Simulation summary

Al6P5As (space group P-4m2), -1.6% uniaxial strain along [001] / PET-MAD-S 1.6 (machine-learned potential) / atomic volume: 21 Å³/atom
ZnSiSb2 (space group I-42d) / DFT (r2SCAN) / atomic volume: 27 Å³/atom
Cu1 Ni1 Sc1 Sn1 (space group F-43m) / DFT (PBEsol) / atomic volume: 15 Å³/atom
TiTaMo4 (space group Cmmm) / DFT (PBEsol) / atomic volume: 16 Å³/atom
Pd2CdZn6 (space group P-62m) / MACE-MPA-0 (machine-learned potential) / atomic volume: 16 Å³/atom
Ca1 K2 S4 Sn2 (space group C2/m), (100) plane strained biaxially by +1.2% / DFT (PBEsol) / atomic volume: 30 Å³/atom
Sr2Ag2AsPO8 (space group Amm2), -1% uniaxial strain along [010] / PET-MAD-S 1.6 (machine-learned potential) / atomic volume: 15 Å³/atom
V3O4 (space group I4/mmm) / DFT (r2SCAN) (remark: doubtful) / atomic volume: 10 Å³/atom
N4 Sc2 Ti3 (space group P-3m1) / BEEF-vdW / atomic volume: 11 Å³/atom
La5Si2O12 (space group C2/m) / SevenNet-0 (machine-learned potential) / atomic volume: 15 Å³/atom
L21 ZrPd2In / HSE12 / atomic volume: 18 Å³/atom
ceria (cerium dioxide) (space group Fm-3m), uniaxial strain ∥ [001]: +1.5% / DFT (PBEsol) / atomic volume: 13 Å³/atom; vs experiment: unstrained CeO2 (Fm-3m): volume = 13.20 Å³/atom (diffraction)
Ge2 Si1 W3 Zr3 (space group P-62m) / rMS-RPBEl / atomic volume: 17 Å³/atom
I2 Na1 Tl1 (space group R3m) / DFT (PBEsol) / atomic volume: 37 Å³/atom
Ag1 Ca2 Pt3 (space group R-3m) / HISS / atomic volume: 19 Å³/atom
Ba1 Ga1 Ni1 (space group P6_3/mmc) / r2SCAN+rVV10 / atomic volume: 25 Å³/atom